Calculated properties

Compound & Space group & Case & Theory & Remark & Result & expt. \\
\hline
Ti6Co3Al7 & Pmm2 & +1.2% shear strain between [100] and [010] & DFT-PBE & - & net magnetic moment μ 0.05 μB/atom & - \\
ScLaBiFeO$_{6}$ & R3 & +1.5% uniaxial strain along [0001], other dimensions held & DFT-PBEsol & not the ground state & largest local spin magnetic moment μ$_{spin}$ 3.665 μ_B; E$_{strain}$ 1.126 meV/atom; uniaxial stress (tension positive) 1.838 GPa & - \\
ordered NiSi$_{0.25}$Ge$_{0.75}$ & Pmn2$_{1}$ & +3% uniaxial strain along [001] & DFT (LDA) & - & density of states within about 0.4 eV of the Fermi energy 0.309 states/eV per atom; E$_{strain}$ 4.921 meV/atom & - \\
rock-salt SnSe & Fm-3m & -2% biaxial strain in the (001) plane & DFT-PBEsol & - & cell volume per atom 25.3 Å³/atom & unstrained SnSe (Fm-3m): volume = 27.27 Å³/atom (diffraction) \\